DFT results

Formula & Space group & Case & Method & Remark & Result & experimental value \\
\hline
NaCrTeS4 & P2/m & uniaxially strained by -4.5% along [010] & PBE & - & lattice parameter a 6.477 Å; unit-cell edge length b 3.528 Å; unit-cell parameter c 7.325 Å; density 3.368 g/cm^3; mean NN distance 2.521 Å; shortest center-to-vertex distance in the S coordination polyhedron 2.423 Å & - \\
Cs2Ba3Sr3 & R3m & uniaxially strained by -2% along [0001] & PBE & - & lattice parameter a 7.248 Å; unit-cell parameter c 34.77 Å; density 2.962 g/cm^3; mean NN distance 4.328 Å; shortest center-to-vertex distance in the Cs coordination polyhedron 4.313 Å; maximum distance from Cs to its first-shell neighbors 4.442 Å & - \\
α-aluminum fluoride & R-3c & - & PBE & doubtful & lattice parameter a 5.050 Å & a = 4.931, c = 12.446 Å (powder X-ray diffraction) \\
Al2PAs & P3m1 & uniaxially strained by -2% along [0001] & PBEsol & - & lattice parameter a 3.951 Å; unit-cell parameter c 6.331 Å; density 3.102 g/cm^3; mean NN distance 2.382 Å; shortest center-to-vertex distance in the Al coordination polyhedron 2.356 Å; maximum distance from Al to its first-shell neighbors 2.439 Å & - \\
Re3B & Cmcm & - & PBE & - & lattice parameter a 2.902 Å; unit-cell edge length b 9.399 Å; unit-cell parameter c 7.344 Å; density 18.88 g/cm^3; mean NN distance 2.233 Å; shortest center-to-vertex distance in the B coordination polyhedron 2.218 Å & a = 2.89, b = 9.313, c = 7.258 Å (diffraction, on the paper's own axes), density = 19.36 g/cm³ (orthorhombic, theoretical density from lattice) \\
Hf2ZrGeO8 & R3m & - & r2SCAN & - & lattice parameter a 3.557 Å; unit-cell parameter c 34.18 Å; density 8.628 g/cm^3; mean NN distance 2.110 Å & - \\
PrVO3 & Pm-3m & - & PBEsol & - & lattice parameter a 3.802 Å; density 7.247 g/cm^3; mean NN distance 2.058 Å & a = 3.89 Å (diffraction); PrVO3 (perovskite, Pnma): density = 6.759 g/cm³ (from unit-cell volume) \\
Li2TaNbO6 & R-3 & - & PBEsol & - & lattice parameter a 5.166 Å; unit-cell parameter c 13.73 Å; density 6.025 g/cm^3; mean NN distance 1.982 Å; shortest center-to-vertex distance in the Nb coordination polyhedron 1.979 Å; maximum distance from Nb to its first-shell neighbors 1.979 Å & - \\
calcium orthogermanate (Ca2GeO4) & P2_1/c & - & PBEsol & - & lattice parameter a 5.835 Å; unit-cell edge length b 8.271 Å; unit-cell parameter c 9.213 Å; density 3.640 g/cm^3; mean NN distance 1.915 Å; conventional-cell β 117.2 degrees & Ca2GeO4 (α): density = 3.62 g/cm³ \\
La7Mn2Zn & P4/mbm & - & PBE & - & lattice parameter a 12.41 Å; unit-cell parameter c 3.923 Å & - \\
Pb2SiC & Pmm2 & - & rev-vdW-DF2 & - & lattice parameter a 3.172 Å; unit-cell edge length b 3.567 Å; unit-cell parameter c 8.290 Å; density 8.044 g/cm^3; mean NN distance 2.244 Å; shortest center-to-vertex distance in the Pb coordination polyhedron 2.417 Å & - \\
Ag2In & Amm2 & - & PBE & - & lattice parameter a 4.716 Å; unit-cell edge length b 3.207 Å; unit-cell parameter c 15.75 Å; density 9.219 g/cm^3; mean NN distance 2.945 Å & - \\
Au2ZnSnTe4 & I-42m & - & PBEsol & - & lattice parameter a 6.279 Å; unit-cell parameter c 12.54 Å; density 7.310 g/cm^3; mean NN distance 2.687 Å; shortest center-to-vertex distance in the Te coordination polyhedron 2.654 Å; maximum distance from Te to its first-shell neighbors 2.841 Å & - \\
LaIrGe & I41md & +0.8% uniaxial strain along [001] & r2SCAN & - & lattice parameter a 4.365 Å; unit-cell parameter c 14.32 Å; density 9.829 g/cm^3; mean NN distance 2.677 Å; shortest center-to-vertex distance in the Ir coordination polyhedron 2.451 Å; maximum distance from Ir to its first-shell neighbors 2.465 Å & - \\
BaPbZr2O6 & Pmm2 & uniaxially strained by -1.6% along [001] & PBEsol & - & lattice parameter a 4.184 Å; unit-cell edge length b 8.361 Å; unit-cell parameter c 4.135 Å; density 7.152 g/cm^3; mean NN distance 2.182 Å; shortest center-to-vertex distance in the Zr coordination polyhedron 2.007 Å & - \\
Ni3TeP3Cl3 & R3 & - & PBE+D3(BJ) & - & lattice parameter a 5.818 Å; unit-cell parameter c 20.09 Å; density 4.254 g/cm^3; mean NN distance 2.255 Å; shortest center-to-vertex distance in the Ni coordination polyhedron 2.122 Å; maximum distance from Ni to its first-shell neighbors 2.412 Å & - \\
Sc2AlIn3N6 & P1 & -1.5% biaxial strain in the (010) plane & PBE & - & lattice parameter a 5.929 Å; unit-cell edge length b 6.066 Å; unit-cell parameter c 6.429 Å; density 5.268 g/cm^3; mean NN distance 2.027 Å; shortest center-to-vertex distance in the In coordination polyhedron 2.132 Å & - \\
ZrTaSiN & R3m & - & LDA & - & lattice parameter a 3.236 Å; unit-cell parameter c 18.66 Å; density 9.249 g/cm^3; mean NN distance 2.294 Å & - \\
Mn2Fe2CoNi3 & P4mm & - & PBEsol & - & lattice parameter a 2.433 Å; unit-cell parameter c 14.14 Å; density 9.062 g/cm^3; mean NN distance 2.419 Å; shortest center-to-vertex distance in the Ni coordination polyhedron 2.433 Å; maximum distance from Ni to its first-shell neighbors 2.497 Å & - \\
monoclinic wolframite scandium niobate & - & +2% isotropic strain within the (001) plane & r2SCAN & - & lattice parameter a 4.925 Å; unit-cell edge length b 5.808 Å; unit-cell parameter c 5.014 Å; density 4.675 g/cm^3; mean NN distance 1.949 Å; maximum distance from O to its first-shell neighbors 2.248 Å & - \\
Ru3IrO8 & Cmmm & -1% isotropic strain within the (010) plane & r2SCAN & - & lattice parameter a 6.376 Å; unit-cell edge length b 6.283 Å; unit-cell parameter c 6.201 Å; density 8.334 g/cm^3; mean NN distance 1.936 Å; shortest center-to-vertex distance in the O coordination polyhedron 1.920 Å & - \\
VSnS4 & P3m1 & - & PBE+D3(BJ) & - & lattice parameter a 3.473 Å; unit-cell parameter c 11.40 Å; density 4.153 g/cm^3; mean NN distance 2.470 Å & - \\
brunogeierite (GeFe2O4) & - & - & PBEsol & - & lattice parameter a 8.344 Å; density 5.678 g/cm^3; mean NN distance 1.876 Å; shortest center-to-vertex distance in the O coordination polyhedron 1.787 Å; maximum distance from O to its first-shell neighbors 1.787 Å & a = 8.411 Å (spinel), density = 5.51 g/cm³ (spinel, calculated from cell) \\
SrSnO3 & P4/mbm & - & PBE & - & lattice parameter a 5.745 Å; unit-cell parameter c 4.181 Å; density 6.122 g/cm^3; mean NN distance 2.190 Å; shortest center-to-vertex distance in the Sr coordination polyhedron 2.626 Å; maximum distance from Sr to its first-shell neighbors 2.872 Å & SrSnO3 (perovskite, Pnma): density = 6.434 g/cm³ (from unit-cell volume) \\